First-principles data

palmierite-type Sr3V2O8 by DFT-PBEsol → C33 214.5 GPa, C44 31.37 GPa, Poisson's ratio νH in the Hill approximation 0.322, aggregate compressional wave velocity VP 5.506 km/s, speed of sound (shear waves, polycrystal) 2.823 km/s, Debye temperature from elastic wave velocities 392.4 K
ilmenite-type MgTiO3, at a pressure of 2.5 GPa by DFT (r2SCAN) (remark: doubtful) → effective mass of electrons 4.01 m_e
W2Mo (space group Fmmm, orthorhombic), +0.75% uniaxial deformation along [010] by DFT (r2SCAN) → D(E) averaged from about 0.2 eV below to about 0.2 eV above EF 0.440 states/eV per atom, mean Fermi velocity ⟨vF⟩ 7.986 10⁵ m/s, elastic strain energy 1.160 meV atom⁻¹, uniaxial stress (tension positive) 3.104 GPa
Zr2GeSiSe8 (space group Pmmm, orthorhombic) by DFT-PBEsol → mass density 5.225 g cm⁻³, mean NN distance 2.532 Å, a-axis length 3.689 Å, unit cell dimension b 8.789 Å, c-axis lattice parameter 8.968 Å, mean first-shell distance ⟨R⟩ for the Se site 2.588 Å
LiInPCl (space group R3m, rhombohedral) by hybrid DFT (HSE06) → calculated band gap Eg 1.71 eV
SnZnS2 (space group Pm, monoclinic), (010) in-plane biaxial strain of -4.5% by rev-vdW-DF2 → unit cell dimension b 3.991 Å, c-axis lattice parameter 5.723 Å, mass density 4.457 g cm⁻³, mean NN distance 2.370 Å, shortest S nearest-neighbour distance 2.281 Å, longest center-to-vertex distance in the S coordination polyhedron 2.305 Å
AlAs, ε = +4.5% along [001], all other strain components zero by DFT (r2SCAN) → calculated lowest direct band-gap energy E_dir 2.164 eV; vs experiment: unstrained AlAs (F-43m): smallest direct gap = 3.02 eV (at room temperature)
Sn8SiC (space group Imm2, orthorhombic) by PET-OMAD-S (machine-learned potential) → compression modulus 53 GPa